First-principles data

We ran r2SCAN+rVV10 on orthorhombic BaVO₃Cl (001) (No. 62) and found that its ionization energy is 7.09 eV.
We ran r2SCAN+rVV10 on orthorhombic Cs₂MgBr₄ (No. 62) and found that its heat of formation is -1.93 eV per atom.
When orthorhombic Y₅NiBi₂ (No. 62) is calculated with PBEsol, the magnetic moment is 0.00 μB/atom.
When α-PbO2-type tin(IV) oxide (No. 60) is calculated with r2SCAN, the electronic dielectric permittivity ε_el (r2SCAN meta-GGA) is 4.18. Measurements on SnO2 (rutile, P42/mnm) find an electronic permittivity of 3.92 (low temperature).
When Zn26AuO27 (I4/mmm) is calculated with r2SCANh (remark: the magnetic order is undecided), the largest local moment is 0.50 Bohr magnetons and the net magnetization is 0.02 T.
We ran r2SCAN on rhombohedral MgAl₂GeO₆ (No. 148) and found that its magnetic moment is 0.00 μB/atom.
When triclinic Mg₁₁GaSe₄S₈ (No. 1) is calculated with r2SCANh, the heat of formation is -1.50 eV per atom.
When Be_Al in monoclinic TlAlS₂ (No. 15) is calculated with the study of a defect (r2SCAN+rVV10, against HSE06's band edges), the defect formation enthalpy at mid-gap E_F under the growth conditions most favourable to the defect is 0.10 eV.
We ran r2SCAN+U on monoclinic Co₇GeF₁₆ (No. 6) and found that its heat of formation is -2.30 eV per atom.
When neutral V_N in orthorhombic NdYN₂ (No. 33) is calculated with r2SCAN (remark: 4f moments left out), the change in total cell magnetization due to one vacancy is 0.00 Bohr magnetons.
When tetragonal Co₉Ge₄B₂ (No. 121) is calculated with r2SCAN, the magnetic moment is 0.46 μB/atom.
We ran r2SCAN on rhombohedral YThN₂ (No. 166) and found that its surface energy for the energetically favored orientation and termination is 1.15 J/m² and its work function ϕ of the energetically favoured termination of the easiest-to-form crystal face is 1.95 eV.
When hexagonal Cs₂Ni₃C₁₄Bi₄ (No. 175) is calculated with r2SCAN (remark: the magnetic order is undecided), the largest local moment is 0.66 Bohr magnetons, the net magnetization is 0.05 T, the modulus of the electron spin polarization P(E_F) is 9 % and the E(lowest non-FM order) − E(FM) is 0.0 meV per magnetic atom.
When hexagonal Ba₂B₃C₁₅ (No. 194) is calculated with r2SCAN, the heat of formation is -0.15 eV per atom.
When monoclinic Mn₄Al₃ (No. 12) is calculated with r2SCAN, the magnetic moment is 0.00 μB/atom.
We ran HSE06 on rhombohedral LuMg₂SbO₆ (No. 148) and found that its calculated direct band gap is 5.58 eV and its calculated band gap including spin-orbit coupling is 5.39 eV.
We ran r2SCAN on trigonal ThCu₂As₂ (No. 164) and found that its calculated band gap E_g is 0.23 eV.
We ran r2SCAN on tetragonal Nb₂B (No. 140) and found that its volume is 13.7 Å³/atom.
When hexagonal RaSnO₃ (No. 194) is calculated with r2SCAN+rVV10, the bulk modulus B is 137 GPa.
When the (112) surface of TiGe2O6 (Pbcn) is calculated with r2SCAN, the specific surface energy is 1.19 J/m².
We ran r2SCAN+U on monoclinic Ba₂MnO₃ (No. 15) and found that its heat of formation is -2.60 eV per atom.
We ran r2SCAN on the (010) surface of Na3GaAs2 (Ibam) and found that its specific surface energy is 0.33 J/m².
We ran r2SCAN+rVV10 on BaSrZrWO4N2 (Cc) and found that its ρ_calc is 6.82 g cm⁻³, its ΔE vs. competing phases is 110 meV/atom and its E_coh is 6.51 eV per atom.
When Hᵢ in orthorhombic AgCu₃I₄ (No. 31) is calculated with the study of a defect in HSE06 (with r2SCAN's lattice and size correction), the depth of the defect donor level from the conduction band edge (HSE06 hybrid functional) is 2.20 eV, the HSE06 defect acceptor level above the VBM is 0.83 eV, the distance of the deepest charge transition level from the closer band edge, calculated with HSE06 is 0.83 eV and the E_f(H_i⁺, E_F = E_VBM) from HSE06 referenced to H₂(g) is 1.78 eV.
We ran r2SCAN+rVV10 on orthorhombic LiGeO₂F (No. 62) and found that its bulk modulus B is 161 GPa.
When the (120) surface of Mn2AlO6 (Pbcn) is calculated with r2SCAN, the work function Φ is 6.99 eV.
When rhombohedral NiCo₃Ge₆Te₆ (No. 148) is calculated with r2SCAN, the volume is 21.0 Å³/atom.
We ran r2SCAN on orthorhombic ordered K₀.₅Na₀.₅P (201) (No. 19) (remark: perhaps lowered by a distortion) and found that its specific surface energy is 0.31 J/m².
We ran r2SCAN on monoclinic LiCu₅Pt₆O₁₂ (013) (No. 10) (remark: on (013), O next to Pt, H to O and Pt) and found that its r2SCAN H₂O* dissociation barrier is 0.23 eV and its energy of the H₂O dissociation transition state with the r2SCAN functional is -1.15 eV.
We ran HSE06 on tetragonal BaHfN₂ (No. 129) and found that its calculated direct band gap is 2.28 eV and its calculated band gap including spin-orbit coupling is 2.18 eV. Experimentally, it has a smallest direct gap of 2.18 eV (298 K, diffuse reflectance) and a band gap of 2.17 eV (polycrystal, optical absorption edge).
When the (110) surface of Ta5WCrC5 (I4mm) (no spin) is calculated with r2SCAN, the work function Φ is 4.02 eV.
We ran r2SCAN on Ni2ZnGa (Fm-3m) and found that its heat of formation is -0.33 eV per atom.